DFT results

Formula & Space group & Case & Functional & Remark & Result & measured \\
\hline
Li$_{7}$Cd$_{2}$ intermetallic & P-3m1 & (20-23) surface & RPBE & - & non-dissociative CO$_{2}$ adsorption energy with the RPBE functional -2.05 eV & - \\
V$_{3}$AsN & Cmcm & - & r²SCAN & - & net spin moment 0.00 μB/atom & - \\
Sc$_{2}$Co$_{3}$Be intermetallic & R-3m & - & r²SCAN & - & shear elastic modulus 48 GPa; Young's modulus E 128 GPa & - \\
cubic Laves phase LaMg$_{2}$ & - & (210) surface & r²SCAN & - & specific surface energy 0.95 J/m² & - \\
Ca$_{2}$Zn$_{15}$Al$_{2}$ intermetallic & R-3m & (11-20) surface & r²SCAN & on the Ca2Zn3Al2 side of (11−20), next to Al, Ca and Zn & dissociation barrier of adsorbed N$_{2}$ (r2SCAN) 1.68 eV; activation barrier E$_{a}$ for dissociative adsorption of N$_{2}$(g) calculated with the r2SCAN functional 1.41 eV; E$_{FS}$(N$_{2}$ dissociation, adjacent fragments, r²SCAN) -0.37 eV; transition-state energy E$_{TS}$ for dissociative adsorption of N$_{2}$ (r²SCAN) 1.404 eV & - \\
Zn$_{2}$TaN$_{3}$ (zinc tantalum nitride) & Cmc2$_{1}$ & - & HSE & - & calculated smallest direct band-gap energy E$_{g}$,dir 3.58 eV & - \\
HfGe (hafnium germanide) & Pnma & - & r²SCAN & - & shear elastic modulus 73 GPa; Young's modulus E 185 GPa & - \\
Hf3C2O & C2/m & interstitial C & r²SCAN & with the framework broken & interstitial carbon binding energy -0.53 eV & - \\
YNi$_{3}$ZnAl intermetallic & P2/m & - & r²SCAN & - & Wulff shape elongation 1.09; Wulff shape flatness 1.1; mean surface energy of the equilibrium morphology 1.737 J/m²; ΔE$_{f}$ (5 nm particle) -0.289 eV per atom; ECS sphericity 0.96 & - \\
delta-HfN & - & v$_{\mathrm{Hf}}$ (q = 0) center & r²SCAN & - & vacancy-induced change in total magnetic moment 0.00 Bohr magnetons & - \\
tetragonal BiOBr & P4/nmm & - & r2SCAN+rVV10 & - & vacuum level offset ΔE$_{vac}$ between the two sides of an isolated layer 0.00 eV & - \\
Ca$_{2}$ZnN$_{2}$ (calcium zinc nitride) & I4/mmm & - & HSE & - & net spin moment 0.00 μB/atom & - \\
CaTa4O11 & P6322 & - & r2SCAN+U, scaled to measurement & - & Mn²⁺ luminescence energy from r2SCAN+U 2.04 eV & - \\
GeCN$_{3}$H$_{6}$I$_{3}$ & P2$_{1}$/c & - & r2SCAN+rVV10 & - & shear elastic modulus 4 GPa; Young's modulus E 11 GPa & - \\
Sr$_{3}$Al$_{2}$O$_{6}$ (strontium aluminum oxide) & I4/mmm & - & an estimate of Ce³⁺'s light (PBEsol ΔSCF and a learned potential's force constants) & - & estimated ΔE$_{Stokes}$(Ce³⁺) 0.22 eV; estimated PL linewidth of each Ce(III) doublet component at T = 300 K 209 meV & - \\
Co$_{3}$In$_{2}$O$_{8}$ (cobalt indium oxide) & C2/m & - & GGA-PBEsol & - & theoretical density 6.59 g/cc; decomposition energy (negative if stable) 18 meV atom⁻¹; total density of states (TDOS) at E$_{F}$ 0.34 per eV per atom & - \\
Li2ReBr6 & P-31m & - & r2SCAN+rVV10 & - & bulk elastic modulus 16 GPa & - \\
Sr3Fe2O7 & I4/mmm & - & r2SCAN+U & the magnetic order is undecided & site magnetic moment (max.) 3.48 Bohr magnetons; net magnetization 0.62 T; abs(P(E$_{F}$)) 100 %; ferromagnetic stabilization energy relative to the lowest competing magnetic order 1.5 meV per magnetic atom & ordered moment = 3.58 μB (for Fe, give or take 0.11, the in-plane moment of an elliptical helix, smaller along c, at 10 K, by neutron diffraction, on a single crystal) \\
La$_{8}$GaAl$_{7}$O$_{24}$ (lanthanum gallium aluminum oxide) & Pm-3m & - & HSE & - & ε$_{inf}$ 4.25; lowest zone-center optical phonon frequency -142 cm⁻¹; frequency of the highest optical mode at the Γ point (LO–TO splitting included) 810 cm⁻¹ & - \\
Li$_{2}$Al$_{2}$SiO$_{6}$ & Cc & - & HSE & - & average volume per atom 10.6 Å^3/atom & - \\
In3PTe3 & Cm & (100) surface & r²SCAN & - & specific surface energy 0.35 J/m² & - \\
Zn$_{4}$Cr$_{3}$P$_{8}$O$_{28}$Te & P1 & - & r2SCAN+U & - & shear elastic modulus 34 GPa; Young's modulus E 85 GPa & - \\
GaSbTe2 & R3m & - & r2SCAN+rVV10 & - & bulk elastic modulus 25 GPa & - \\